Calculations on SbSI (space group Pnma, #62) with PBE+D3(BJ) yield an a-axis lattice constant of 8.426 Å, a cell length b of 4.057 Å and a c-axis lattice parameter of 10.12 Å. In the lab, SbSI (Pnma) shows a = 8.533, b = 4.104, c = 10.142 Å (powder, 300 K, synchrotron XRD, on the paper's own axes).

Calculations on a neutral Sc-on-In antisite in ScInO3 (space group P63/mmc, #194) (30-atom simulation cell) with GGA-PBE yield an average outward displacement of the defect's nearest neighbors of -0.049 Å and a maximum host-atom displacement of 0.049 Å.

With r²SCAN, we obtain for a 2D sheet of ZrSnS4 (space group P2/m, #10) (1-layer) an ionization potential (IP) of 6.9 eV.

Calculations on HfSnSi2O8 (space group I-4m2, #119) with LAK yield a harmonic mean of the directional hole effective masses of 2.268 m_e.

Calculations on a (010)-oriented surface of HfSiO4 (space group Cmmm, #65) (thickness t = 13.1 Å) with MS2 yield an EA of 5.6 eV.

With PET-OMat-S (machine-learned potential), we obtain for a 2D sheet of rhombohedral BN (1-layer) (remark: doubtful: it includes the strain energy of another functional's geometry) a formation energy per atom of -1.3 eV/atom.

Calculations on the (11-20) surface of MnTe (space group P63/mmc) (6.1 Å film) with SevenNet-0 (machine-learned potential) yield a surface energy σ of 0.5 J/m².

Calculations on SnSi2O6 (space group C2, #5) with HSE06@PBE yield a calculated energy band gap of 5.1 eV.

With GGA-PBEsol, we obtain for a thin film exposing the (010) face of FeSb2 (~13 Å thick, outermost Sb replaced by P) a DOS within ~0.2 eV of EF of 0.584 states/eV per atom, a spin polarization near EF of -13.77 % and a max. atomic spin moment ms of 0.667 μ_B.

Calculations on a Sn dopant on an Al site in Sc2GaAlO6 (space group R3, #146) (1 out of 4) with GGA-PBEsol yield an a-axis lattice constant of 5.184 Å, a c-axis lattice parameter of 13.77 Å, an average bond length at the dopant site (6 nearest neighbors) of 2.183 Å and a volume change per atom of 4.710 %.

Calculations on a C dopant on a N site (site 6 of 6) in InGaN2 (space group Cm, #8) (1 out of 18) with r²SCAN yield a substitution energy E_sub of 3.2 eV.

With vdW-DF-cx, we obtain for Hf2ZrSe4Te2 (space group C2/m, #12) (remark: doubtful: it includes the strain energy of another functional's geometry) a formation energy per atom of -1.2 eV/atom.